| Crystal | Symmetry | System | expt. | Functional | Remark | Calculated energy band gap [eV] |
|---|---|---|---|---|---|---|
| ZrTe5 | - | sheet, +2.25% biaxial strain in its plane | - | PBE | - | 0.00 |
| SnSi2O6 | C2 | +3% uniaxial strain along [100] | - | HSE06 | - | 5.20 |
| IrInBi | F-43m | - | - | PBE+SOC | - | 0.00 |
| zinc-blende Sn₀.₅Ge₀.₅ | - | [110], [001] shear strain component = +0.75% | - | PBE+SOC | - | 0.00 |
| AlSc₂N₃ | P3̄m1 | uniaxial strain ε = +2% along [112̄0] | - | HSE06 | - | 1.29 |
| HfSnS₂Se₂ | - | 2D form | - | HSE06 | doubtful: the gap is so narrow that the bands may be crossed or inverted | 0.14 |
| GeSnO₃ | Amm2 | - | - | GW (G0W0 from PBE) | - | 2.11 |
| HgK₄P₂ | R3̄m | - | - | PBE0@PBE | - | 2.32 |
| Ge₂BiGaTe₅ | P3m1 | -1.5% isotropic strain within the (0001) plane | - | HSE06 | - | 0.00 |
| quartz-type BPO4 | P3121 | +3% biaxial strain in the (0001) plane, other dimensions held | - | HSE06@PBE | - | 8.93 |
| ordered SnS₀.₅Se₁.₅ | P3m1 | - | - | r2SCAN | - | 0.76 |
| monoclinic strontium zinc tungstate | - | +1.5% (001) biaxial strain, out-of-plane dimension fixed | - | mBJ | - | 4.16 |
| ordered Sn₀.₂₅Ge₀.₇₅ | P3m1 | -0.8% isotropic strain within the (0001) plane | - | LDA | - | 0.00 |
| matlockite-type SrFBr | P4/nmm | [001], [110] shear strain component = +5.4% | - | GW (G0W0 from PBE) | - | 7.58 |
| HfZr2N3 | I4/mmm | -1% biaxial strain in the (100) plane | - | PBE | - | 0.00 |
| K₃Cl₂Br | I4/mmm | uniaxial strain ε = +2% along [110] | - | PBEsol | - | 4.63 |
| 2H-gallium antimonide | - | - | GaSb (P63mc): band gap = 0.84 eV (nanostructure, monochromated valence EELS onset) | HSE06 | - | 0.25 |
| NaH | Fm-3m | - | - | PBE0@PBE | - | 5.55 |
| RuMoSe₂Te₂ | P2/m | at a pressure of 2 GPa | - | rVV10 | - | 0.00 |
| ordered Ge₁.₅Si₁.₅N₄ | C2 | +2.4% (010) biaxial strain, out-of-plane dimension fixed | - | HSE06@PBE | - | 3.65 |
| ordered Ge₀.₆₂₅Si₀.₃₇₅ | Pmm2 | - | - | PBEsol | - | 0.44 |
| Al₆CuNi₄Pt | Pm | uniaxial strain ε = +1.5% along [010] | - | r2SCAN | - | 0.00 |
| GaIn₄N₂As₃ | R3m | - | - | vdW-DF-C09 | - | 0.00 |
| CuAl | P4/mmm | +2% (110) biaxial strain, out-of-plane dimension fixed | unstrained CuAl (body-centered orthorhombic): band gap = 0 eV (metallic, no gap) | PBE | - | 0.00 |
| NbZrWN3 | I4mm | - | - | HSE06 | - | 0.00 |
| Li2WO4 | Fd-3m | -2.4% biaxial strain in the (001) plane | unstrained Li2WO4 (R-3): optical gap = 4.1 eV (direct-transition Tauc fit, Kubelka-Munk Tauc plot) | HSE06@PBE | - | 6.43 |
| BiAgO₂ | P4mm | - | - | PBE+U+D3 | - | 0.00 |
| AlGa₂Sb₃ | P3m1 | - | - | r2SCAN | - | 0.60 |
| demicheleite-(I) (bismuth sulfoiodide) | Pnma | uniaxial strain ε = +3% along [010] | unstrained BiSI (Pnma): band gap = 1.63 eV (band-edge photoluminescence peak at room temperature) | r²SCAN+D4 | - | 2.05 |
| Pb4SSeTe2 | R3m | - | - | HSE06 | doubtful: the step to a band edge, which was taken from another method's bands, may not hold here | 0.74 |
| Ga₃P₂N | Cc | - | - | HSE06@PBE | - | 1.98 |
| NiCuP | P6̄2m | - | - | PBE | - | 0.00 |